DFT results

Crystal; Space group; System; Theory; Remark; Result; lab value
BiSb3SeTe5; Cm, monoclinic; neutral lithium in an interstitial position (Li_i), 30-atom supercell; PBE+D3(BJ); -; theoretical energy of the lowest unoccupied state relative to the highest occupied state 0.000 eV; -
ordered Hf0.5Zr0.5N(110) surface; P4/mmm, tetragonal; 4.6 Å thick film; PBEsol; -; vacuum work function 2.82 eV; -
FeAl2B6; C2/m, monoclinic; neutral boron vacancy (V_B) (site 2 of 3), 27-atom cell, chemical potentials of the pure elements; MACE-MPA-0 (machine-learned potential); -; energy of formation 1.16 eV; -
WMoS4; Pmmn; sheet, 3 layers; PBE; -; conduction band minimum below the vacuum level 4.18 eV; -
InGaZnO4; R3m, rhombohedral; -; LDA+U; -; theoretical VBM–CBM gap 1.82 eV; InGaZnO4 (phase not stated): band gap = 3.4 eV
GeSi2N4; R3m, rhombohedral; neutral silicon on the germanium site (Si_Ge) (6-fold site), 28-atom cell, chemical potentials of the pure elements; PBE+D3; doubtful: it includes the strain energy of another functional's geometry; energy of formation -3.09 eV; -
LaYNb2O8; C2, monoclinic; niobium-site rhenium (Re_Nb) (site 2 of 2), 1/4 substitution; BLYP+U; -; "total magnetic moment per cell 2.001 Bohr magnetons; maximum local spin moment 1.403 Bohr magnetons"; -
ordered AlP0.2Sb0.2As0.6; P1, triclinic; neutral arsenic vacancy (V_As) (site 1 of 3), 30-atom supercell; r2SCAN; doubtful: the moment doesn't fit the electron count, so bands are partly filled on this k-mesh; "total magnetic moment per cell 0.833 Bohr magnetons; maximum local spin moment 0.042 Bohr magnetons"; -
L12 LuGa3(111) surface; -; 7.2 Å thick film; PBEsol; -; specific surface energy 1.15 J/m^2; -
HgSO4; Pmn21; (100) surface, 13.1 Å film; LDA; -; ionization energy 7.79 eV; -
pyrite-type RuO2; -; -; PBEsol; -; electronic DOS in a window of about ±0.4 eV centered on the Fermi energy 0.492 states/eV per atom; -
ordered Ga0.8Al0.2P0.4As0.6(100) surface; I-4m2, tetragonal; 3.9 Å thick film; PBEsol; -; specific surface energy 0.63 J/m^2; -
rutile VO2; P42/mnm, tetragonal; vanadium-site chromium (Cr_V), 1/8 substitution; PBE; -; "lattice parameter a 4.577 Å; c-axis lattice parameter 2.851 Å; average of the 6 shortest interatomic distances from the doping site 1.950 Å; ΔV_atom/V_atom -0.256 %"; -
ullmannite NiSbS(001) surface; -; 11.7 Å thick film; PBEsol; -; specific surface energy 0.63 J/m^2; -
Zr2CS MAX phase; P63/mmc, hexagonal; neutral hydrogen in an interstitial position (H_i), 32-atom supercell; PBEsol; -; electronic DOS in a window of about ±0.4 eV centered on the Fermi energy 0.248 states/eV per atom; -
w-BN; P63mc; Si substituting for B, 1 in 24; PBEsol; -; "lattice parameter a 2.559 Å; c-axis lattice parameter 4.245 Å; average of the 4 shortest interatomic distances from the doping site 1.706 Å; ΔV_atom/V_atom 2.259 %"; -
ordered Ta0.5Nb0.5P(100) surface; Imm2, orthorhombic; 6.7 Å thick film; r2SCAN; doubtful: it includes the strain energy of another functional's geometry; specific surface energy 2.77 J/m^2; -
cuprite Cu2O(111) surface; -; 12.1 Å thick film; PBE+D3(BJ)+U; doubtful: it includes the strain energy of another functional's geometry; specific surface energy 1.12 J/m^2; -
Zr3Se4Te2; P3m1, trigonal; -; LDA; -; electronic DOS in a window of about ±0.4 eV centered on the Fermi energy 0.213 states/eV per atom; -
In2PAs; P3m1; (11-20) surface, 4.2 Å film; optB88-vdW; -; specific surface energy 0.54 J/m^2; -
Na2MgPb; P63/mmc, hexagonal; -; SevenNet-l3i5+D3(BJ) (machine-learned potential); -; V/N 27.6 Å³ per atom; volume = 28.75 Å³/atom (293 K, diffraction)
SnSi2CGe2(010) surface; Imm2, orthorhombic; 3.8 Å thick film; LDA; -; electronic DOS in a window of about ±0.2 eV centered on the Fermi energy 0.346 states/eV per atom; -
Cu2TlSe2; I4/mmm; -; PBE; -; electronic DOS in a window of about ±0.2 eV centered on the Fermi energy 0.446 states/eV per atom; -
Ga4PN3; P3m1, trigonal; -; r2SCAN; -; electronic DOS in a window of about ±0.4 eV centered on the Fermi energy 0.049 states/eV per atom; -
SnS(010) surface; Pnma, orthorhombic; 4.0 Å thick film; PBEsol; -; ionization energy 5.17 eV; SnS (Pnma): ionisation energy = 4.71 eV (single crystal, 300 K, XPS)
BiSb5Te6; P3m1, trigonal; tellurium-site selenium (Se_Te) (site 1 of 6), 1/18 substitution; PBE+D3(BJ); doubtful; energy of substitution -0.13 eV; -
ordered InGa0.5Al0.5S3; R3, rhombohedral; -; PBE0@PBE; -; theoretical VBM–CBM gap 2.46 eV; -
In2AlSb3; I-4m2, tetragonal; aluminum-site cobalt (Co_Al), 1/5 substitution; PBE; doubtful; energy of substitution 1.60 eV; -
TaW6; C2/m, monoclinic; -; PBEsol; -; "lattice parameter a 10.03 Å; b 3.171 Å; c-axis lattice parameter 7.090 Å; density 19.10 g/cm^3; mean nearest-neighbour (NN) spacing 2.730 Å; angle between the a and c axes of the conventional cell 98.15 degrees"; -
ordered AlP0.5As0.5; P3m1, trigonal; -; HSE06@PBE; -; theoretical lowest direct band-gap energy E_dir 2.598 eV; -
Ge5Si9; R3m, rhombohedral; -; PET-OMat-S (machine-learned potential); -; incompressibility 75 GPa; -
GaAlNAs; R3m; -; PBEsol; -; "lattice parameter a 3.496 Å; c-axis lattice parameter 18.16 Å"; -